First-principles data

| Formula | Symmetry | Case | Theory | Remark | Atomic volume [Å3/atom] | expt. |
|---|---|---|---|---|---|---|
| tetragonal CrPt | P4/mmm | - | MACE-MPA-0 (machine-learned potential) | not the ground state | 14.4 | - |
| BaCdBiBr | R-3m | - | r²SCAN+SOC | - | 36.3 | - |
| CaLaAuCu | Amm2 | - | r2SCAN | - | 25.5 | - |
| rhombohedral MgHg₄Te₅ | R3m | - | HISS | - | 34.4 | - |
| tetragonal Hf₂MoNi | P4/mmm | - | LDA | - | 16.1 | - |
| monoclinic Zn₃HfTi₂N₆ | C2/m | - | HSE06 | - | 10.2 | - |
| 1T-HfSe2 | P-3m1 | -1.6% uniaxial strain along [1-100] | HSE06+D3 | - | 25.3 | - |
| rhombohedral Mg₆SeTe₅ | R3 | (10-10) in-plane biaxial strain of +2% | HSE06 | - | 33.1 | - |
| tetragonal PbVO₂H | P4/mmm | - | r2SCAN | not the ground state | 11.7 | - |
| SnSi6C2Ge5 | R3m | - | r²SCAN+rVV10 | - | 18.8 | - |
| tetragonal CuBS₂ | I-42d | ε_[110] = -1%, uniaxial | LDA | - | 13.4 | - |
| rhombohedral In₃Al₂SbAs₄ | R3m | - | r2SCAN | - | 27.4 | - |
| trigonal CsTiO₆I | P312 | (0001) in-plane biaxial strain of -1% | PBEsol | - | 17.1 | - |
| tetragonal MgCdPt₂In₂ | P-4m2 | (001) in-plane biaxial strain of +1% | HSEsol | - | 21.0 | - |
| cubic InTe | Fm-3m | (111) in-plane biaxial strain of -2.4% | MACE-MPA-0 (machine-learned potential) | - | 30.5 | unstrained InTe (Fm-3m): volume 29.22 Å³/atom (diffraction) |
| tetragonal CaMnRhP₂ | I-4m2 | ε_[100] = -0.5%, uniaxial | LDA | - | 14.6 | - |